EuAuGe (P-6m2) was studied in DFT (PBEsol), where its V/N equals 21.7 Å³/atom. In experiments on EuAuGe (Imm2), the volume is 22.27 Å³/atom (diffraction).
HfAlB4 (P6/mmm) (1 + 1 superlattice) was studied in CHGNet 0.3.0 (machine-learned potential), where its V/N equals 9.3 Å³/atom.
Mg4AgCu (I422) was studied in BLYP, where its V/N equals 20.3 Å³/atom.
LiHgBiF6 (P3) was studied in SevenNet-0 (machine-learned potential), where its formation enthalpy equals -2.15 eV/atom.
Within r2SCAN meta-GGA, SnPbS2 (R-3m) (remark: without LO-TO splitting) is found to have a top zone-centre optical mode of 229 cm-1.
Sr4PbSe5 (I4/m) (constrained to the Sr4PbS5 lattice) was studied in DFT (PBEsol), where its softest optical mode frequency at q = 0 (negative if unstable) equals 50.31 cm-1, its average high-frequency dielectric constant equals 7.375, its long-wavelength index of refraction (isotropic average) equals 2.716 and its linear birefringence (e-ray index minus o-ray index) equals 0.337.
Within DFT (PBEsol), Cs3YNb2O8 (P-3m1) is found to have an elastic stiffness constant C44 of 12.37 GPa, a highest Γ-point phonon frequency of the simulation cell of 867.4 cm-1, a Voigt-Reuss-Hill Poisson ratio ν_VRH of 0.291, a speed of sound (longitudinal, polycrystalline) of 3.891 km/s, an aggregate shear-wave velocity V_S of 2.111 km/s and a Θ_D (elastic) of 258.2 K.
YSc2Rh3Ni3In3 (Imm2) was studied in HSE06 hybrid DFT, where its density of states within about 0.4 eV of the Fermi energy equals 0.433 states/eV per atom and its E_mix (ref. ScRhNiIn and YRhNiIn, both F-43m) equals 3.327 meV per atom.
IrSn2 (I4/mcm) was studied in PET-OMat-S (machine-learned potential), where its formation enthalpy equals -0.22 eV/atom.
Within HSE06 hybrid DFT, TiPd (P21/m) is found to have a formation enthalpy of -0.60 eV/atom.
Within SevenNet-0+D3(BJ) (machine-learned potential), Ga4PAsSb2 (Pmm2) is found to have an arithmetic mean of the Voigt and Reuss shear moduli of 18.43 GPa, a VRH-averaged elastic modulus E of 49.92 GPa, a Voigt-Reuss-Hill Poisson ratio ν_VRH of 0.354, a Vickers hardness H_V from an empirical formula of 2.783 GPa, a speed of sound (longitudinal, polycrystalline) of 3.932 km/s and an aggregate shear-wave velocity V_S of 1.868 km/s.
Within mBJ, Li2TlPO4 (I-42m) is found to have an average electron effective mass of 0.77 m₀.
Within DFT (PBEsol), GeS2 (P3_121) (-0.75% (0001) biaxial strain) is found to have a ΔE vs. the undeformed cell of 0.488 meV per atom and an average in-plane normal stress (+ tensile, − compressive) of -0.472 GPa.
Y2Sc3In2N7 (R3m) was studied in HSE06 hybrid DFT, where its calculated VBM–CBM gap equals 1.67 eV.
Within HSEsol, Y3ScHf4Ag4 (Cm) is found to have a V/N of 22.2 Å³/atom.
Within HSE06 hybrid DFT, Pb2CaBiBr2Cl (P4/mmm) is found to have a bulk elastic modulus of 31 GPa.